AlVO4 in I-4m2, (100) surface, 5.5 Å film
functional: PBE
surface energy: 0.59 J/m2

luzonite Al$_{0.25}$Ga$_{0.75}$As in P$\bar{4}$3m
functional: HSE06@PBE
calculated widest gap near the Fermi level: 1.611 eV
calculated gap between filled and empty levels: 1.611 eV
expt.: Al0.25Ga0.75As (alloy, F-43m): band gap = 1.81 eV (film, 300 K, direct, reflectivity)

Ga4TeSeS2, sheet
functional: r2SCAN
electron affinity: 3.65 eV

LuRu$_2$Si$_2$ in I4/mmm
functional: PBE
volume: 16.4 Å³/atom
expt.: volume = 16.06 Å³/atom (diffraction)

(11$\bar{2}$0) BGaAlSb$_3$ surface in P3m1, film thickness 8.3 Å
functional: PBEsol
electron affinity: 4.29 eV

Ba$_2$SrPt$_3$Sb$_3$ in R32
functional: PET-MAD-S 1.6 (machine-learned potential)
transverse speed of sound in a polycrystal: 1.626 km/s
elastic Debye temperature: 177.1 K

BN, aluminum on the boron site in a sheet, 1 out of 16
functional: RPBE
remark: doubtful
electron affinity: 1.81 eV

(100) ordered Zr$_{0.5}$Ti$_{0.5}$GeSi surface in C2, film thickness 4.4 Å
functional: PBE
work function: 4.08 eV